## ε-CoSi
PBE results
remark: without LO-TO splitting
ω_max(Γ): 423 cm^-1
measured: highest zone-centre phonon 420 cm⁻¹ (single crystal, infrared reflectivity)

## Fe₅Co₄Pt₂Ni₃ (space group P4mm)
EAM (force field) results
remark: without LO-TO splitting
ω_max(Γ): 291 cm^-1

## In₄BAsSb₄ (space group R3m)
PET-OMAD-S (machine-learned potential) results
remark: without LO-TO splitting
ω_max(Γ): 517 cm^-1

## ScInAl₂O₆ (space group P3̄m1), at 6 GPa
PBEsol results
remark: without LO-TO splitting
ω_max(Γ): 807 cm^-1

## CrMnS₄ (space group Cmmm)
PET-OMat-S (machine-learned potential) results
remark: not the ground state; without LO-TO splitting
ω_max(Γ): 341 cm^-1

## 2H-WSe₂, -3.6% uniaxial strain along [0001]
GFN1-xTB (tight binding) results
remark: without LO-TO splitting
ω_max(Γ): 314 cm^-1
measured: unstrained WSe2 (P63/mmc): highest zone-centre phonon 310 cm⁻¹ (resonant Raman scattering)

## InGaPAs (space group P3m1)
LDA results
remark: without LO-TO splitting
ω_max(Γ): 349 cm^-1

## TaNbAs₂ (space group Imm2), +1% biaxial strain in the (001) plane
r2SCAN results
remark: without LO-TO splitting
ω_max(Γ): 260 cm^-1

## Mo2Se3Te (space group P3m1), +0.75% uniaxial strain along [0001]
PBE+D3(BJ) results
remark: without LO-TO splitting
ω_max(Γ): 343 cm^-1

## TiMoNi2Si4 (space group P2/m)
MACE-MPA-0 (machine-learned potential) results
remark: without LO-TO splitting
ω_max(Γ): 397 cm^-1

## NaCl-type LiF
PBEsol results
remark: without LO-TO splitting
ω_max(Γ): 329 cm^-1
measured: highest zone-centre phonon 305.2 cm⁻¹

## rock-salt LiCl
PBE+SOC results
remark: without LO-TO splitting
ω_max(Γ): 216 cm^-1
measured: LiCl (Fm-3m): highest zone-centre phonon 201 cm⁻¹ (film, far-infrared transmission)

## cubic perovskite BaSnO₃, -0.75% uniaxial strain along [110]
PET-OMat-S (machine-learned potential) results
remark: without LO-TO splitting
ω_max(Γ): 580 cm^-1
measured: BaSnO3 (cubic perovskite, Pm-3m): highest zone-centre phonon 723 cm⁻¹ (single crystal, LO3 mode, flux-grown, far-IR spectroscopy)

## Au5Cu3Sn8 (space group P-3m1)
PET-OMat-S (machine-learned potential) results
remark: without LO-TO splitting
ω_max(Γ): 202 cm^-1

## Ba₃HfNb₂O₉ (space group P4/mmm)
MACE-MPA-0 (machine-learned potential) results
remark: without LO-TO splitting
ω_max(Γ): 645 cm^-1

## YLuO₃ (space group P3m1)
AM05 results
remark: without LO-TO splitting
ω_max(Γ): 515 cm^-1

## MoReS₄, isolated sheet
CHGNet 0.3.0 (machine-learned potential) results
remark: without LO-TO splitting
ω_max(Γ): 418 cm^-1

## fluorite-type PtSn₂ (space group Fm3̄m), -2.4% biaxial strain in the (001) plane, other dimensions held
PET-OMat-S (machine-learned potential) results
remark: without LO-TO splitting
ω_max(Γ): 148 cm^-1

## Si₂CGe (space group P4̄m2), +2% biaxial strain in the (001) plane
PBE results
remark: without LO-TO splitting
ω_max(Γ): 587 cm^-1

## PtNi₄Si₁₀ (space group Immm)
PET-OMat-S (machine-learned potential) results
remark: without LO-TO splitting
ω_max(Γ): 427 cm^-1

## Mg₂ZnO₃ (space group P3̄m1), -1.5% uniaxial strain along [0001]
PBEsol results
remark: without LO-TO splitting
ω_max(Γ): 619 cm^-1

## Zr₃Ag (space group Pm3̄m), -0.5% biaxial strain in the (001) plane
PBEsol results
remark: without LO-TO splitting
ω_max(Γ): 200 cm^-1

## HfZr₂S₆ (space group Immm)
MACE-MPA-0 (machine-learned potential) results
remark: without LO-TO splitting
ω_max(Γ): 265 cm^-1

## Y2Al2BN5 (space group R3m)
PET-MAD-S 1.6 (machine-learned potential) results
remark: without LO-TO splitting
ω_max(Γ): 1126 cm^-1